| Formula | Space group | System | Theory | Remark | Result | experiment |
|---|---|---|---|---|---|---|
| iron | Fm-3m | (0 0 1) surface, 8.5 Å thick layer | LDA | doubtful | γ_surf 4.06 J/m2 | Fe (Im-3m): mean surface energy = 1.95 J/m² |
| Cu3Au-type MnPt3 | - | (1 1 1) surface, 9.1 Å thick layer | r2SCAN | - | DOS within ~0.2 eV of E_F 0.867 states/eV per atom; near-E_F spin polarization -10.54 %; maximum spin magnetic moment on a single atom 4.264 μ_B | - |
| ScInN2 | P3m1 | neutral scandium vacancy defect (site 2 of 3), periodic cell with 36 atoms | PBEsol | doubtful: the moment doesn't fit the electron count, so bands are partly filled on this k-mesh | total magnetic moment per cell 1.375 μ_B; maximum spin magnetic moment on a single atom 0.148 μ_B | - |
| BiSbSe2Te | - | freestanding sheet | HSE06+D3(BJ) | doubtful | E_vac − E_CBM 4.29 eV | - |
| BeGeAs2 | R3m | antimony-on-germanium substitution, substituted fraction x = 1/7 | PBE | - | substitution energy E_sub 0.97 eV | - |
| BiSbTe3 | R-3m | freestanding sheet, 2 monolayers | optB88-vdW | - | calculated lowest direct band-gap energy E_dir 0.563 eV | - |
| Sc4O3SeS2 | C2 | - | PBE | - | cell volume per atom 16.5 Å^3/atom | - |
| nickel monoaluminide | - | (110) surface slab, approximately 14 Å thick, with Pt on the outermost Al sites | LDA | - | DOS within ~0.2 eV of E_F 0.554 states/eV per atom | - |
| CoCu | P-6m2 | (11-20) surface, 8.6 Å film | PW91 | - | magnetization M 0.79 μB/atom | - |
| 1T-hafnium diselenide | P-3m1 | freestanding sheet, 2 monolayers | MACE-MPA-0+D3(BJ) (machine-learned potential) | - | cleavage energy 0.48 J/m2 | - |
| rhombohedral indium zinc sulfide | - | - | LDA | doubtful: it includes the strain energy of another functional's geometry | formation energy from the elements -0.67 eV per atom | - |
| HgZn4Se3Te2 | R3m | (11-20) surface, 8.3 Å film | r2SCAN | - | γ_surf 0.21 J/m2 | - |
| Ga5AlP2As4 | R3 | - | PBEsol | - | calculated largest gap near E_F 0.820 eV; calculated occupied-unoccupied gap 0.820 eV | - |
| TiAg | P4/nmm | - | optB86b-vdW | doubtful: it includes the strain energy of another functional's geometry | formation energy from the elements -0.06 eV per atom | formation enthalpy = -3.199 kJ/mol (powder, direct synthesis calorimetry) |
| Fe2GaN | P2_1 | - | PBEsol | - | cell volume per atom 10.4 Å^3/atom | - |
| TiMoS4 | Cm | - | optB88-vdW | - | DOS within ~0.4 eV of E_F 0.303 states/eV per atom | - |
| clausthalite (lead(II) selenide) | - | (0 0 1) surface, 15.6 Å thick layer | PBE | - | calculated E_gap 0.76 eV | bulk PbSe (halite, Fm-3m): band gap = 0.27 eV |
| TaNbW2S8 | - | freestanding sheet | PBE | - | mean nearest-neighbour distance 2.434 angstrom; thickness t measured between outermost atomic centres 3.139 angstrom; a 6.550 angstrom; cell length b 11.36 angstrom; average bond length from Nb to its 6 closest atoms 2.470 angstrom; average bond length from Ta to its 6 closest atoms 2.463 angstrom | - |
| MgCd2ZnTeS3 | P1 | - | GLLB-SC | - | direction-averaged hole mass m_h (harmonic mean) 0.456 mₑ | - |
| Cd2AlGa3S8 | C2 | - | SevenNet-0 (machine-learned potential) | - | cell volume per atom 23.6 Å^3/atom | - |
| RhCuAl2 | P4/mmm | - | PET-OMat-S (machine-learned potential) | - | bulk modulus K 147 GPa | - |
| Si2GeSn | R3m | (11-20) surface, H-passivated thin film, t = 8.3 Å | PBE+D3 | - | calculated lowest direct band-gap energy E_dir 1.341 eV | - |
| LiH | Fm-3m | (110) surface, 9.8 Å film | PBE | - | ionisation energy 4.27 eV | - |
| Co3Cu2 | C2/m | (0 0 1) surface, 3.9 Å thick layer | PBEsol | - | DOS within ~0.2 eV of E_F 1.187 states/eV per atom; near-E_F spin polarization -69.77 %; maximum spin magnetic moment on a single atom 1.699 μ_B | - |